Simulation summary

Compound  Space group  Theory  Remark  Result  experiment
orthorhombic LaIr$_{2}$Al$_{10}$  Cmcm  r2SCAN  -  La 5d partial density of states at the Fermi level per eV per La atom 0.64; La 4f partial density of states at the Fermi level per eV per La atom 0.11; Ir 5d partial density of states at the Fermi level per eV per Ir atom 0.27; Al 3p partial density of states at the Fermi level per eV per Al atom 0.18  -
orthorhombic Sr$_{6}$Au$_{5}$Sb  Immm  r2SCAN  -  real part of the dielectric function at 633 nm -2.2; dielectric loss factor ε″ at 633 nm wavelength 10  -
Hf6MnIr5  Immm  r2SCAN  -  heat of formation -0.83 eV per atom  -
monoclinic CaTi$_{2}$F$_{10}$  C2  r2SCAN shifted to the HSE06 gap  -  refractive index n in the crystallographic c direction at λ = 589 nm 1.44; index of refraction for b-polarized light (589 nm) 1.53; RI (589 nm, ⊥ bc plane) 1.56  -
hexagonal RbCr$_{3}$F$_{9}$  P6/mmm  r2SCAN+U  -  average atomic basin volume of rubidium from Bader analysis 28.7 Å3; average atomic basin volume of chromium from Bader analysis 8.1 Å3; average atomic basin volume of fluorine from Bader analysis 14.8 Å3  -
monoclinic RbAg$_{2}$PSe$_{3}$S  Cm  r2SCAN+rVV10  -  centre of gravity of the occupied Se 4p states with respect to the top of the valence band -3.05 eV; per-atom electron population of the occupied S(3p) states 4.7; centre of gravity of the occupied S 3p states with respect to the top of the valence band -3.55 eV  -
cubic Cr$_{3}$Ni  Pm$\bar{3}$n  r2SCAN  -  heat of formation 0.13 eV per atom  -
Ba2Ga2Al  C2/m  r2SCAN  -  per-atom electron population of the occupied Al(3p) states 2.4; Al 3p-band center vs. E$_{F}$ (occupied states) -2.44 eV  -
monoclinic Ag$_{2}$HfTe$_{3}$  C2/m  r2SCAN+rVV10 shifted to the HSE06 gap  -  index of refraction for b-polarized light (589 nm) 3.81; principal refractive index at 589 nm (27° from a) 3.69; index of refraction at 589 nm for light polarized 24° from the c-axis 4.24  -
Sr2Mg12In7  P-3  r2SCAN  elastically unstable  C15 -3.8 GPa  -
SrCaMg2In2  P-3m1  r2SCAN  -  heat of formation -0.41 eV per atom  -
orthorhombic Ba$_{2}$MnZrSe$_{5}$  Cmc2$_{1}$  r2SCAN+rVV10  -  average atomic basin volume of barium from Bader analysis 26.6 Å3; average atomic basin volume of manganese from Bader analysis 14.6 Å3; average atomic basin volume of zirconium from Bader analysis 14.0 Å3; average atomic basin volume of selenium from Bader analysis 34.2 Å3  -
hexagonal BiTeBr  P6$_{3}$mc  r2SCAN+rVV10  -  average atomic basin volume of bismuth from Bader analysis 25.9 Å3; average atomic basin volume of tellurium from Bader analysis 41.9 Å3; average atomic basin volume of bromine from Bader analysis 37.5 Å3  -
tetragonal CaLa$_{2}$Pt$_{4}$Ga$_{3}$  P$\bar{4}$m2  r2SCAN  -  bare intraband plasma frequency ħω_p 3.84 eV; lowest principal unscreened plasma frequency 2.92 eV; position of the lowest plasmon resonance 12.54 eV; plasmonic quality factor −ε$_{1}$/ε$_{2}$ at 633 nm 0.03; solar absorptivity of the opaque material 44 %; VLT (10 nm film) 35 %  -
monoclinic SrBiBS$_{4}$  P2$_{1}$/m  r2SCAN  -  nearest-neighbour B–S distance 1.91 Å; nearest-neighbour Bi–S distance 2.70 Å; nearest-neighbour Sr–S distance 3.00 Å  -
Rb2SeOF4  Cmcm  r2SCAN  -  computed minimum vertical gap between the valence and conduction bands 5.77 eV  -
beta-HfNBr  R$\bar{3}$m  r2SCAN+rVV10  -  bulk modulus B 58 GPa  -
anticotunnite Rb$_{2}$S  -  r2SCAN+rVV10  -  volume per atom 34.1 Å³ per atom  Rb2S (Fm-3m): volume = 37.31 Å³/atom (diffraction)
monoclinic RbTlGeOSe$_{2}$  C2/m  r2SCAN+rVV10  -  per-atom electron population of the occupied Rb(4p) states 6.0; centre of gravity of the occupied Rb 4p states with respect to the top of the valence band -10.62 eV; per-atom electron population of the occupied Tl(6s) states 1.9; centre of gravity of the occupied Tl 6s states with respect to the top of the valence band -4.32 eV; per-atom electron population of the occupied Tl(6p) states 0.9; centre of gravity of the occupied Tl 6p states with respect to the top of the valence band -1.88 eV  -
cubic MnRuPtAl  F$\bar{4}$3m  r2SCAN  -  maximum sphere-projected spin moment 3.81 μ_B  -
BaInBi3  Pmn21  r2SCAN+rVV10  -  width of the energy range where the principal components of Re ε differ in sign 0.00 eV; average interband ε₂ between 800 and 2500 nm 36  -
HfRuIn5  P4/mmm  r2SCAN  -  abs(C$_{Q}$) for Ru 23.7 MHz; highest nuclear quadrupole resonance frequency of ruthenium 7.12 MHz  -
orthorhombic YCu$_{2}$Zn$_{10}$  Fmmm  r2SCAN  -  Y 4d partial density of states at the Fermi level per eV per Y atom 1.01; Cu 3d partial density of states at the Fermi level per eV per Cu atom 0.096; Zn 3d partial density of states at the Fermi level per eV per Zn atom 0.008  -
Pt5InTe  P4/mmm  r2SCAN  -  real part of the dielectric function at 633 nm -9.2; dielectric loss factor ε″ at 633 nm wavelength 31  -
monoclinic Sr$_{2}$CrMoO$_{6}$  C2/m  r2SCAN+U shifted to the HSE06 gap  -  refractive index extrapolated to infinite wavelength 2.38; ε$_{∞}$ 5.69; refractive index at 589 nm 2.59; birefringence in the long-wavelength limit 0.172; optical anisotropy Δn (589 nm) 0.353; direct absorption onset at α = 1 μm⁻¹ 2.73 eV  -
tetragonal Y$_{4}$P$_{3}$Se  I4/mmm  r2SCAN  -  ε″ (interband, 3 eV) 7.9; ε″ (interband, 5 eV) 8.3  -
hexagonal CuNiO$_{2}$  P6$_{3}$/mmc  r2SCAN+U  -  VLT (10 nm film) 74 %; width of the energy range where the principal components of Re ε differ in sign 0.00 eV; average interband ε₂ between 800 and 2500 nm 6.5  -
trigonal K$_{3}$NaBe$_{2}$F$_{8}$  P$\bar{3}$m1  r2SCAN  -  heat of formation -3.31 eV per atom  -
ZrW2  Fd-3m  r2SCAN  -  bare plasma frequency ω$_{pl}$ 4.60 eV; root mean square (RMS) electron velocity on the Fermi surface 6.23 ×10⁵ m/s; product of resistivity and mean free path 15.7 ×10⁻¹⁶ Ω m²  -
Ti4Nb2Zn3C3  C2/c  r2SCAN  -  bare plasma frequency ω$_{pl}$ 2.33 eV; root mean square (RMS) electron velocity on the Fermi surface 2.53 ×10⁵ m/s; product of resistivity and mean free path 24.8 ×10⁻¹⁶ Ω m²; smallest intraband plasma frequency 1.94 eV; largest principal plasma frequency 2.53 eV; resistivity scaling figure of merit ρλ for the best axis 21.1 ×10⁻¹⁶ Ω m²  -
trigonal ZnIrAsO$_{6}$  P$\bar{3}$1c  r2SCAN  -  modulus of elasticity in shear 67.5 GPa; Young's modulus of elasticity 178 GPa; Poisson ratio (ν) 0.32; mass per unit volume 7.54 g cm⁻³; bulk modulus under hydrostatic loading 148 GPa; universal anisotropy 0.84  -
rhombohedral AgH$_{3}$F$_{4}$  R$\bar{3}$c  r2SCAN  -  in-plane (ab) electron effective mass 0.57 m0; m$_{e}$* along c 0.59 m0  -